Simulation summary

Crystal; Space group; Case; Functional; Remark; Result; experiment
InGa2BN4; Pm, monoclinic; -; HSE06@PBE; -; computed band gap 2.49 eV; -
D022 Al3Ti; -; under 4.5 GPa; DFT-PBEsol; without LO-TO splitting; highest zone-center phonon frequency 369 cm-1; -
GaAgOSe; Pmm2, orthorhombic; -; DFT (LDA); -; "density of states within about 0.2 eV of the Fermi level 0.304 states/eV per atom; mean Fermi velocity 5.371 10⁵ m/s"; -
ordered PtCoSi0.5Sn1.5; Pm, monoclinic; -; r²SCAN+rVV10; doubtful: it includes the strain energy of another functional's geometry; formation energy -0.31 eV/atom; -
tetragonal VCeO4; I4_1/amd, tetragonal; -; revPBE; doubtful: it includes the strain energy of another functional's geometry; formation energy -2.80 eV/atom; -
lithium vanadium sulfide (LiVS2); C2/m, monoclinic; -; DFT (LDA); -; net magnetic moment 0.00 μB/atom; -
willemite-II Si3N4; -; -0.5% biaxial strain parallel to (001); DFT (r2SCAN); -; computed smallest direct gap 4.895 eV; unstrained Si3N4 (γ, spinel, Fd-3m): band gap = 5.05 eV
ordered Si0.5Ge0.5; P3m1, trigonal; strained +1.5% in shear between [1-100] and [0001]; DFT-PBEsol; -; "mean distance to the nearest neighbour 2.388 Å; shortest distance from Ge to its first shell of neighbours 2.385 Å; longest distance from Ge to its first shell of neighbours 2.423 Å"; -
ordered Zr0.5Ti0.5O2; P-4m2, tetragonal; -; GW (G0W0 from PBEsol); -; computed band gap 3.95 eV; Zr0.5Ti0.5O2 (alloy, Pbcn): band gap = 3.65 eV (diffuse reflectance at room temperature)
sodium manganese vanadium oxide (Na2Mn3VO8); R-3m, rhombohedral; under 4 GPa; PET-OMat-S (machine-learned potential); -; volume 11.4 Å³/atom; -
β-Li2SO4; P21/c; -1% uniaxial strain along [010]; DFT-PBE; -; computed smallest direct gap 6.139 eV; -
hafnium zirconium tantalum selenide (Hf2ZrTaSe8); P2/m, monoclinic; uniaxial strain ∥ [010]: -1%; PBE+D3(BJ); doubtful; density of states within about 0.4 eV of the Fermi level 0.273 states/eV per atom; -
ordered Cd0.25Zn0.75Se0.25Te0.75; P3m1, trigonal; under 3 GPa; HSE03; -; computed band gap 1.00 eV; -
Co3NiGe2Si2; Pm; -; DFT-PBEsol; -; density of states within about 0.2 eV of the Fermi level 0.390 states/eV per atom; -
ordered ZrGe0.5Si0.5O4; P-4m2, tetragonal; -1.5% biaxial strain parallel to (100); DFT (LDA); -; "energy relative to the unstrained cell 3.047 meV/atom; mean in-plane stress, positive in tension -1.325 GPa"; -
ordered CeSn0.5Si0.5O4; I-4m2, tetragonal; -1% biaxial strain parallel to (110); DFT-PBE; -; "lattice constant a 7.191 Å; lattice constant c 6.588 Å; density 5.412 g/cm³; mean distance to the nearest neighbour 1.885 Å; shortest distance from Ce to its first shell of neighbours 2.225 Å; longest distance from Ce to its first shell of neighbours 2.396 Å"; -